HSE06 gives orthorhombic AgLuBaS3 [No. 63] (+1% (001) biaxial strain, out-of-plane dimension fixed) a calculated bandgap energy of 2.58 eV.
PET-OMAD-S (machine-learned potential) gives SrBiO3 [P21/c] (+3% biaxial strain in the (010) plane) a cell volume per atom of 15.8 Å³ per atom. In experiments on unstrained SrBiO3 (P21/c), the volume is 15.38 Å³/atom (diffraction).
r2SCAN gives orthorhombic CuLaBaS2Se [No. 63] a hole effective mass (harmonic mean over directions) of 0.790 mₑ.
PBEsol gives rhombohedral Ga5In2As5Sb2 [No. 160] a ΔEf of -0.20 eV/atom.
PBEsol+DMFT predicts that monoclinic MnHgSSe [No. 8] (lattice fixed to that of HgZnSSe) has a maximum long-time d-shell magnetic moment in the paramagnetic phase of 4.512 μB and an instantaneous d-shell moment (maximum over sites) of 4.555 μB.
SCAN predicts that TaGe2 [Pnma] has a cell volume per atom of 16.6 Å³ per atom. Measurements on TaGe2 (P6222) find a volume of 15.79 Å³/atom (diffraction).
r2SCAN gives hexagonal PdLa [No. 194] a cell volume per atom of 26.9 Å³ per atom.
HSE06 gives tetragonal HfCaN2 [No. 129] a cell volume per atom of 15.6 Å³ per atom.
TM gives wolframite-type ScTaO4 [P2/c] a hole effective mass (harmonic mean over directions) of 3.141 mₑ.
HSEsol predicts that cubic CdBa2SeO6 [No. 225] has a cell volume per atom of 13.2 Å³ per atom.
MACE-MPA-0 (machine-learned potential) predicts that cubic TaPb2ScO6 has a cell volume per atom of 13.9 Å³ per atom.
rSCAN predicts that a two-dimensional crystal of HfSn2S6 has an electron affinity (EA) of 5.64 eV.
rVV10 gives 1T-titanium(IV) telluride (biaxially strained by -1% in the (11-20) plane) a calculated bandgap energy of 0.00 eV. In the lab, unstrained TiTe2 (P-3m1) shows a band gap of 0 eV (metallic, no gap).
PBEsol gives monoclinic Mg5S2SeTe2 [No. 12] an electron effective mass of 0.27 mₑ.
r2SCAN+D3(BJ) gives tetragonal TeO2Br2 [No. 123] a density of states within about 0.2 eV of the Fermi energy of 0.508 states/eV per atom.
r2SCAN gives rhombohedral Ni2PdCo5 [No. 160] a ΔEf of 0.04 eV/atom.
PET-OMAD-S (machine-learned potential) predicts that hexagonal Pb3Ag2 [No. 194] has a lowest Γ-point phonon frequency excluding acoustic modes (imaginary reported as negative) of 24.60 cm^-1.
HSE06 gives CuAu-I-type MnPt (biaxially strained by +3% in the (100) plane) a calculated bandgap energy of 0.00 eV. In the lab, unstrained MnPt (P4/mmm) shows a band gap of 0 eV (metallic, no gap).
r2SCAN gives tetragonal Rh6NbTa [No. 123] (remark: doubtful: two programs disagree under PBEsol) a refractive index at 589 nm of 4.983 and an extinction coefficient k at 193 nm of 2.435.
HSE06+D3(BJ) gives monoclinic C8H8BrNO2 [No. 4] (pressure: 1 GPa) a calculated minimum direct band gap of 3.567 eV.
v2-sregTM gives trigonal NiCoPt [No. 156] a density of states within about 0.2 eV of the Fermi energy of 1.075 states/eV per atom, a spin polarization near EF of -66.61 % and a highest spin moment of any atom of 1.939 μB.
PET-OMat-S+D3(BJ) (machine-learned potential) gives monoclinic Sn2HfS2Se4 [No. 8] (uniaxially strained by +2.4% along [010]) an elastic strain energy of 4.170 meV per atom and a σ (uniaxial, tension positive) of 2.219 GPa.
HSE06 predicts that orthorhombic Cr2S2ClI [No. 25] has a calculated bandgap energy of 1.46 eV.
AM05 gives orthorhombic aluminium telluride [No. 44] a hole effective mass (harmonic mean over directions) of 0.699 mₑ.
rev-vdW-DF2 gives ZrHf3Se8 [R-3m] (remark: doubtful: the gap is so narrow that the bands may be inverted) an electron effective mass of 0.36 mₑ.
PBEsol gives tetragonal MoW3O12 [No. 107] (uniaxially strained by +1.2% along [100]) a calculated minimum direct band gap of 0.321 eV.
HSE06+D3 gives orthorhombic BNH5F [No. 36] (remark: doubtful: two programs disagree under rev-vdW-DF2) a cell volume per atom of 8.1 Å³ per atom.
HSE06 predicts that monoclinic C5Ge4Si7 [No. 6] has a calculated bandgap energy of 0.00 eV.
r2SCAN predicts that In2Te3 [I41md] has a ΔEf of -0.44 eV/atom. In experiments on In2Te3 (F-43m), the formation enthalpy is -47.4 kcal/mol (298 K, combustion calorimetry).
optB88-vdW+SOC predicts that cubic SnCoAu2 [No. 216] has a density of states within about 0.2 eV of the Fermi energy of 0.876 states/eV per atom, a highest spin moment of any atom of 1.079 μB and a largest single-atom μ_orb (magnitude) of 0.136 μB.
r2SCAN gives Mn14FeAl [Amm2] a density of states within about 0.4 eV of the Fermi energy of 0.718 states/eV per atom, a spin polarization near EF of -44.68 % and a highest spin moment of any atom of 3.794 μB.
RPA@PBEsol gives tetragonal GaNi2Ru [No. 123] (remark: doubtful: it includes the strain energy of another functional's geometry) a ΔEf of -0.15 eV/atom.